Simulation summary

| Crystal | Space group | System | Method | Remark | Result | experimental value |
|---|---|---|---|---|---|---|
| Hf1 N2 Zr1 | P-6m2 | using the ZrTiN2 cell parameters | DFT (PBEsol) | - | density of states within about 0.2 eV of the Fermi level 0.228 states/eV per atom | - |
| La1 Mg1 O4 Y1 | I4mm | - | DFT (r2SCAN) | doubtful | hole mass (harmonic mean over directions) 1.717 m_e | - |
| O2 Si1 | I41/amd | +3% (100) biaxial strain | HSE06@PBE | - | computed band gap 7.53 eV | unstrained O2 Si1 (amorphous, fused silica): band gap 9.0 eV (298 K) |
| GeScInSe4 | I-4m2 | -2% uniaxial strain along [001] | MACE-MPA-0 (machine-learned potential) | - | volume 24.4 Å³/atom | - |
| rhombohedral PbZrO3 | R3m | - | DFT (r2SCAN) | - | energy of formation -2.76 eV/atom | - |
| B4 Co3 Fe1 | Pm | uniaxial strain ε = +0.5% along [001] | DFT (PBE) | - | volume 7.8 Å³/atom | - |
| HgRuP2 | R3m | at 3 GPa | LAK | - | volume 21.1 Å³/atom | - |
| O6 Sn1 Sr2 Ta1 | P4/mmm | - | MACE-MPA-0 (machine-learned potential) | - | shear modulus (Hill average) 64.20 GPa; Young's modulus (Hill average) 148.9 GPa; elastic constant C11 134.3 GPa; elastic constant C12 32.74 GPa; elastic constant C13 27.56 GPa; elastic constant C33 226.9 GPa | - |
| Hf3 Ni2 Si3 | Cmcm | - | DFT-LDA | - | longest distance from Si to its first shell of neighbours 2.791 Å | - |
| Co1 Li1 O1 Se1 | R3m | - | DFT (PBEsol) | - | computed band gap 0.52 eV | - |
| rhombohedral GeTe | - | +0.75% (0001) biaxial strain | PET-OMat-S (machine-learned potential) | - | volume 28.5 Å³/atom | unstrained GeTe (Fm-3m): volume 27.27 Å³/atom (diffraction) |
| Co | Fm-3m | - | DFT (r2SCAN) | - | elastic constant C12 175.9 GPa; elastic constant C44 161.5 GPa; largest spin moment on one atom 1.963 μB; Poisson's ratio (Hill average) 0.289; longitudinal speed of sound in a polycrystal 6.241 km/s; transverse speed of sound in a polycrystal 3.397 km/s | C12 160 GPa (298 K), C44 92 GPa (298 K), Poisson's ratio 0.337 (β (fcc), 298 K); Co (P63/mmc): longitudinal speed of sound 5.73 km/s (298 K), transverse speed of sound 3.1 km/s (293 K); Co (cubic close-packed (fcc), nanocrystalline, Fm-3m): ordered moment 1.8 μB (film, 21.6 nm, for Co, 300 K, SQUID magnetometry) |
| Cd1 Ge2 O6 Zn1 | R3 | - | HSE06@PBE | - | computed band gap 3.65 eV | - |
| NbMoO5 | Amm2 | +2.4% biaxial strain in the (001) plane, other dimensions held | DFT (PBEsol) | - | mean distance to the nearest neighbour 1.931 Å; shortest distance from Nb to its first shell of neighbours 1.835 Å; longest distance from Nb to its first shell of neighbours 2.042 Å | - |
| Al1 Cu1 | R-3m | uniaxial strain ε = +1.5% along [0001] | DFT (PBE) | - | computed band gap 0.00 eV | unstrained Al1 Cu1 (body-centered orthorhombic): band gap 0 eV (metallic, no gap) |
| PtPbSi | F-43m | - | DFT (r2SCAN) | - | energy of formation -0.03 eV/atom | - |